Simulation summary

GaVCGe (space group R3m) / DFT-PBEsol / average DOS within approximately ±0.2 eV of the Fermi level 0.706 states/eV per atom / average electron speed at the Fermi level 2.783 10⁵ m/s / electron spin polarization in an energy window around EF 25.42 % / largest atomic spin magnetic moment 0.360 μB
AuCr2GaO4 (space group C2/m), -2% biaxial strain in the (001) plane / DFT-PBEsol (remark: not the ground state) / distance from O to its farthest first-shell neighbor 2.080 Å / strain perpendicular to the (001) plane 1.883 %
YGaAl2N4 (space group P-42m), +0.5% uniaxial strain along [001] / HSE06@PBE / calculated band-gap energy 3.05 eV
ZrSiC2 (space group P63mc) / LAK / hole effective mass mh* harmonically averaged over directions 0.327 m_e
Ga6ScInN8 (space group R-3m) / SevenNet-0+D3(BJ) (machine-learned potential) / mean atomic volume 10.1 Å3/atom
MgZn2Se3 (space group Imm2) / LAK (remark: doubtful: it includes the strain energy of another functional's geometry) / heat of formation -1.06 eV atom⁻¹
Al2B4N5As (space group Amm2) / r2SCAN+rVV10 / calculated band-gap energy 0.00 eV
WZrS2Te2 (space group Pm), +2.4% uniaxial strain along [010] / PBE+D3(BJ) / distance from Zr to its farthest first-shell neighbor 2.531 Å / mean lateral strain ε_lat -0.559 %
NaTaSO2 (space group P4/mmm), -2% biaxial strain in the (110) plane / GW (G₀W₀@PBE) / calculated minimum direct band gap 2.208 eV
MgHf2O5 (space group Cmcm), -0.8% uniaxial strain along [010] / PBE0@PBE / calculated band-gap energy 7.37 eV
CdSnO3 (space group C2/m) / LAK / conduction-band effective mass 0.22 m_e
VFeP2S6 (space group C2) / r2SCANh / largest atomic spin magnetic moment 3.413 μB
HfZrTi2S8 (space group P3m1), +1.5% biaxial strain in the (0001) plane / HSEsol (remark: doubtful: the step to a band edge, which was taken from another method's bands, may not hold here) / calculated band-gap energy 0.76 eV
Sc2AlInN4 (space group Pmm2) / PET-OMat-S (machine-learned potential) / mean atomic volume 11.2 Å3/atom
Sr2MoCrO6 (space group P4/mmm), -1% biaxial strain in the (001) plane / PET-OMat-S (machine-learned potential) (remark: not the ground state) / total energy per atom referenced to zero strain 2.477 meV per atom / mean in-plane stress (negative in compression) -3.173 GPa
AlGaN2 (space group P4/mmm) / SevenNet-l3i5 (machine-learned potential) / elastic modulus C44 205.4 GPa / Hill-averaged Poisson ratio 0.288 / longitudinal wave velocity of the polycrystalline aggregate 8.494 km s⁻¹ / polycrystalline shear wave velocity 4.636 km s⁻¹ / Debye temperature (elastic) 736.8 K
CdAs2O6 (space group P-31m) / DFT-PBEsol (remark: without LO-TO splitting) / highest Γ-point phonon frequency 723 1/cm
1T-HfSe2 (space group P-3m1) / rev-vdW-DF2 / G_VRH 24.39 GPa / VRH-averaged elastic modulus E 59.51 GPa / elastic modulus C11 121.7 GPa / elastic modulus C12 24.49 GPa / elastic modulus C13 9.57 GPa
W3S4Se2, sheet, +1.5% biaxial strain in its plane / PW91 (remark: doubtful) / ionisation energy 5.33 eV
Li2ScTaS4 (space group P2/m), +1.5% uniaxial strain along [010] / DFT-PBE / average DOS within approximately ±0.2 eV of the Fermi level 0.356 states/eV per atom / total energy per atom referenced to zero strain 1.488 meV per atom / uniaxial tensile stress (negative in compression) 1.891 GPa
CaMg2Sb2 (space group P-3m1), +1.2% uniaxial strain along [1-100] / MACE-MPA-0+D3(BJ) (machine-learned potential) / mean atomic volume 27.7 Å3/atom; vs measured: unstrained CaMg2Sb2 (P-3m1): volume 28.51 Å³/atom (diffraction)
SmZnSi (space group P4/nmm), -1.5% uniaxial strain along [100] / DFT-PBE / average DOS within approximately ±0.2 eV of the Fermi level 2.461 states/eV per atom / electron spin polarization in an energy window around EF 95.97 % / largest atomic spin magnetic moment 5.487 μB / total energy per atom referenced to zero strain 1.318 meV per atom / uniaxial tensile stress (negative in compression) -1.284 GPa
In4NP3 (space group R3m) / GFN1-xTB (tight binding) / elastic modulus C44 19.62 GPa
Pb2SbVO6 (space group Amm2) / DFT-PBEsol (remark: doubtful) / largest atomic spin magnetic moment 1.364 μB
L11 NiCu, +3% uniaxial strain along [0001] / MEAM (force field) / total energy per atom referenced to zero strain 8.155 meV per atom / uniaxial tensile stress (negative in compression) 7.595 GPa
GeSi9 (space group R3m) / r2SCAN+rVV10 / conduction-band effective mass 0.26 m_e
Ca3SrS (space group Pm-3m) / DFT-PBE / mass density 2.125 g cm⁻³ / mean NN distance 3.099 Å / lattice constant a 5.723 Å / average distance from the Sr site to its 12 nearest neighbors 4.047 Å
LaAsTe (space group Pnma), +1.2% biaxial strain in the (001) plane / DFT-PBE / mean atomic volume 29.3 Å3/atom; vs measured: unstrained LaAsTe (Pnma): volume 28.05 Å³/atom (153 K, diffraction)
WV3Se6Te2 (space group P3m1), on the lattice of WMo3Se6Te2 / DFT-PBE / average DOS within approximately ±0.4 eV of the Fermi level 0.368 states/eV per atom / electron spin polarization in an energy window around EF -25.82 % / largest atomic spin magnetic moment 1.299 μB
Ti3Co3Ge2Si (space group P-62m), -1% biaxial strain in the (0001) plane / DFT-PBE / electron spin polarization in an energy window around EF 5.66 % / largest atomic spin magnetic moment 0.122 μB / total energy per atom referenced to zero strain 2.445 meV per atom / mean in-plane stress (negative in compression) -2.457 GPa
GeTi2C2Sn (space group P3m1) / SCAN / average DOS within approximately ±0.2 eV of the Fermi level 0.385 states/eV per atom
MnFeNi6 (space group P4/mmm) / MACE-MPA-0 (machine-learned potential) / G_VRH 99.38 GPa / VRH-averaged elastic modulus E 255.3 GPa / elastic modulus C11 289.1 GPa / elastic modulus C12 151.0 GPa / elastic modulus C13 153.3 GPa / elastic modulus C33 282.5 GPa